DFT results

Calculations on Ag1 Cs3 K2 Sb2 (space group R-3m) (ε_biax = -1.5% in the (0001) plane) with PET-OMAD-S (machine-learned potential) yield an energy relative to the unstrained cell of 2.138 meV/atom and a mean in-plane stress, positive in tension of -0.591 GPa. With DD-r2SCANH, we obtain for Cs2LiAuF6 (space group I4/mmm) (+4.5% shear strain between [110] and [001]) a calculated band gap of 6.16 eV. Measurements on TiO2 (I41/amd) find an optical gap of 3.2 eV (the edge, not the first allowed direct transition, at room temperature, by optical absorption). Calculations on anatase TiO2 (space group I41/amd) with WC yield a calculated band gap of 2.08 eV. With PET-OMat-S (machine-learned potential), we obtain for Ge3 S2 Se2 Sn1 (space group R3m) (ε_biax = -1.5% in the (0001) plane) a volume of 23.6 Å³/atom. With HISS, we obtain for In1 S3 Sb1 (space group Cmc2_1) (keeping the InSbSe3 lattice) a calculated smallest direct gap of 1.877 eV. With PBEsol+DMFT, we obtain for As2 Ge2 Nb1 Zr1 (space group P4mm) a largest lasting moment of a d shell in the paramagnet of 0.075 μB, a largest instantaneous moment of a d shell of 1.713 μB and a mass enhancement of the quasiparticles of 1.028. Calculations on La1 Lu1 O8 V2 (space group I-4m2) with r²SCAN yield a lowest optical phonon at the zone centre (negative if imaginary) of 76.54 cm⁻¹, a mean electronic relative permittivity of 4.037, a long-wavelength refractive index (mean over directions) of 2.009 and a birefringence (extraordinary less ordinary index) of 0.190. Calculations on Nb1 W1 (space group Fd-3m) with GGA-PBEsol yield an energy of formation of -0.07 eV/atom. Calculations on Ga1 H1 Rb1 Sb1 (space group P3m1) with SevenNet-0+D3(BJ) (machine-learned potential) yield a volume of 26.5 Å³/atom. With r2SCAN+D3(BJ), we obtain for P4 Sn3 (space group P-43m) a volume of 24.8 Å³/atom. With GGA-PBEsol, we obtain for Cs2 Na2 Te4 Ti1 (space group C222) a hole mass (harmonic mean over directions) of 0.822 m_e. Calculations on Au4 Ca1 Li4 Y3 (space group Cm) with r²SCAN yield a density of 7.446 g/cm³, a mean distance to the nearest neighbour of 2.738 Å, a lattice constant a of 8.773 Å, a lattice constant b of 7.447 Å, a lattice constant c of 8.780 Å and a β of the conventional cell of 119.2 °.